| Crystal | measured | Method | Volume [Å³ per atom] |
|---|---|---|---|
| orthorhombic lanthanum vanadite | volume = 12.08 Å³/atom (diffraction) | r2SCAN+U | 12.2 |